Simulation summary

PBE0@PBE run on barium bismuth tantalum oxide Ba2BiTaO6 [#12], (001) biaxial strain, ε_∥ = +1%, ε_⊥ = 0 finished: calculated bandgap = 4.38 eV [experiment: Ba2BiTaO6 (R-3): band gap 3.2 eV (film, 40 nm, optical absorption)]
HSE06@PBE run on zinc sulfide ZnS [#186] finished: calculated E_g^dir = 3.403 eV [experiment: ZnS (β, zincblende, F-43m): band gap 3.84 eV]
DFT-PBEsol run on MgZn5S6 [P3m1] finished: unit-cell edge length a = 3.811 Å, c lattice constant = 18.80 Å, ρ_calc = 3.817 g/cc, average nearest-neighbor distance = 2.327 Å
DFT-PBE run on ordered Ta1.5Nb0.5O5 [#6], -0.5% strain applied along the [010] axis finished: E(ε) − E(0) = 0.759 meV per atom, uniaxial stress σ (positive in tension) = -3.068 GPa
MACE-MPA-0 (machine-learned potential) run on delta-VN finished: compression modulus = 290 GPa [experiment: VN (Fm-3m): bulk modulus 267.7 GPa (film, from elastic constants measured by line-focus acoustic microscopy)]
DFT-PBEsol run on bcc Ca finished: ρ_calc = 1.644 g/cc, average nearest-neighbor distance = 3.747 Å, unit-cell edge length a = 4.326 Å, average Ca-site bond length (8 nearest neighbors) = 3.747 Å [experiment: density 1.483 g/cm³ (bcc, 773 K, X-ray), a = 4.477 Å (γ (bcc), above 464 C)]
LAK run on VWCN [R3m], +2% uniaxial strain along [0001] finished: DOS within ~0.2 eV of E_F = 0.401 states/eV per atom, avg. Fermi velocity v_F = 4.831 10⁵ m/s
DFT-PBE run on GaIn2PSb2 [#44], shear strain of +5.4% between the [100] and [001] directions finished: average nearest-neighbor distance = 2.585 Å, minimum first-shell coordination distance d_min of In = 2.585 Å, first-shell In bond distance (max.) = 2.866 Å